Simulation summary

* orthorhombic Ba-Ca-Ga compound BaCaGa4 (Pmmm): DFT-PBE cell volume per atom 26.7 A^3/atom
* tetragonal PZT 50/50 (P4mm): DFT (LDA) cell volume per atom 13.2 A^3/atom
* tetragonal Sr2TiZrO6 (strontium titanium zirconium oxide) (P4/mmm): TPSS cell volume per atom 13.3 A^3/atom
* rhombohedral As6 Ga3 In4 P1 (R3m), -1% uniaxial strain along [0001]: DFT-r2SCAN cell volume per atom 25.5 A^3/atom
* B2 NiAl (Pm-3m): DFT-PBEsol cell volume per atom 11.8 A^3/atom; vs expt.: volume = 11.96 Å³/atom (diffraction)
* m-hafnia: SevenNet-0 (machine-learned potential) cell volume per atom 11.6 A^3/atom; vs expt.: volume = 11.53 Å³/atom (diffraction)
* TiAl3-type VPd3: MEAM (force field) cell volume per atom 14.5 A^3/atom; vs expt.: volume = 14.34 Å³/atom (diffraction)
* tetragonal Ag1 As1 Ge1 (P42/mmc): PET-OMAD-S (machine-learned potential) cell volume per atom 22.0 A^3/atom
* AlB2-type ScB2 (P6/mmm), -0.5% uniaxial strain along [1-100]: DFT-r2SCAN cell volume per atom 10.1 A^3/atom; vs expt.: unstrained ScB2 (P6/mmm): volume = 10.08 Å³/atom (diffraction)
* orthorhombic scandium tantalate (Cmc21): SevenNet-l3i5 (machine-learned potential) cell volume per atom 13.1 A^3/atom
* cubic TiGe (titanium germanide) (F-43m): DFT-PBEsol cell volume per atom 23.9 A^3/atom
* trigonal Ge5 Si3 (P3m1): Tersoff (force field) cell volume per atom 21.6 A^3/atom